crystal & space group & case & lab value & theory & remark & result \\
\hline
Li2PbPSb & No. 99 & - & - & LDA & - & theoretical bandgap 0.00 eV \\
CdTiPAs & R3m & - & - & PBEsol & without LO-TO splitting & highest-frequency Γ mode without LO–TO splitting 430 cm⁻¹ \\
2H delafossite CuAlO2 & - & P = 4 GPa & CuAlO2 (P63/mmc) at ambient pressure: a = 2.858, c = 11.293 Å (diffraction); CuAlO2 (rhombohedral, R-3m) at ambient pressure: density 5.104 g/cm³ (X-ray) & PBEsol & - & unit cell dimension a 2.824 Å; c-axis lattice parameter 11.24 Å; density 5.238 g cm⁻³; average nearest-neighbor distance ⟨dNN⟩ 1.858 Å; min. Al–1NN distance 1.895 Å; maximum first-shell Al–neighbour separation r_max 1.895 Å \\
cubic PbZrO3 & No. 221 & - & PbZrO3 (Pbam): volume 14.25 Å³/atom (300 K, diffraction) & CHGNet 0.3.0 (machine-learned potential) & - & volume 14.9 Å3/atom \\